{"formula": "NiAu2CuSn2", "sg": "Immm", "case": "+2.25% uniaxial strain along [001]", "xc": "DFT (r2SCAN)", "N(E) within ~0.2 eV of EF [states/eV per atom]": 0.403, "strain-induced change in total energy [meV atom⁻¹]": 3.279, "uniaxial normal stress (compression negative) [GPa]": 2.712}
{"formula": "SiSn", "sg": "Iba2", "xc": "DFT (r2SCAN)", "cell parameter a [Å]": 7.328, "lattice parameter b [Å]": 7.335, "lattice parameter c [Å]": 7.349, "density [g cm⁻³]": 4.937, "average nearest-neighbor distance ⟨dNN⟩ [Å]": 2.486}
{"formula": "PtGe₂", "sg": "Fm3̄m", "xc": "DFT (PBEsol)", "remark": "without LO-TO splitting", "highest Γ-point phonon frequency [1/cm]": 171}
{"formula": "Hf₄N", "sg": "Cmmm", "xc": "MS-PBEl", "N(E) within ~0.2 eV of EF [states/eV per atom]": 0.456}
{"formula": "B₄P₃Sb", "sg": "P3m1", "case": "uniaxially strained by -0.5% along [11̄00]", "xc": "BEEF-vdW", "remark": "doubtful: the gap is so narrow that the bands may be crossed or inverted", "computed minimum vertical band gap [eV]": 1.118}
{"formula": "Sn", "sg": "Pm3̄n", "xc": "DFT (r2SCAN)", "remark": "doubtful", "V/N [Å³/atom]": 27.8, "lab value": "Sn (I41/amd): volume = 27.06 Å³/atom (298 K, diffraction)"}
{"formula": "perovskite CaSnO₃", "xc": "r2SCAN+D3(BJ)", "V/N [Å³/atom]": 12.3, "lab value": "volume = 12.42 Å³/atom (diffraction)"}
{"formula": "alpha-NaFeO2-type SrHfN₂", "xc": "revPBE0", "computed VBM–CBM gap [eV]": 1.89}
{"formula": "wurtzite-derived BeSiN₂", "case": "(001) in-plane biaxial strain of +0.8%", "xc": "DFT (r2SCAN)", "d_max from Be to its first coordination shell [Å]": 1.795, "relative change in the (001) interplanar spacing [%]": -0.232}
{"formula": "MgZn₂O₃", "sg": "I4̄m2", "case": "(001) in-plane biaxial strain of -2%", "xc": "DFT (r2SCAN)", "relative change in the (001) interplanar spacing [%]": 3.013}
{"formula": "SrCaMgPAs", "sg": "Cmc21", "xc": "hybrid DFT (HSE06)", "computed VBM–CBM gap [eV]": 1.85}
{"formula": "Ba₂SrNb₂O₈", "sg": "R3̄m", "xc": "HSE06+BSE", "binding energy Eb of the lowest-energy direct exciton [eV]": 1.014, "first bright exciton energy EX [eV]": 5.083, "refractive index at 589 nm including excitonic effects": 1.983}